KMoTl2F6 (Fm-3m): theory against experiment

Lattice constant a. Calculations give 9.199 Å with DFT (PBE). Experiment gives 8.977 Å (diffraction).

Volume. Calculations give 18.46 Å³/atom with DFT (r2SCAN), 18.56 Å³/atom with r²SCAN+U, 19.46 Å³/atom with DFT (PBE) and 19.99 Å³/atom with MACE-MPA-0 (machine-learned potential). Experiment gives 18.09 Å³/atom (diffraction).

Density. Calculations give 5.92 g/cm³ with DFT (r2SCAN), 5.6 g/cm³ with DFT (PBE) and 5.89 g/cm³ with r²SCAN+U. Measurements give 6 g/cm³ (elpasolite, powder).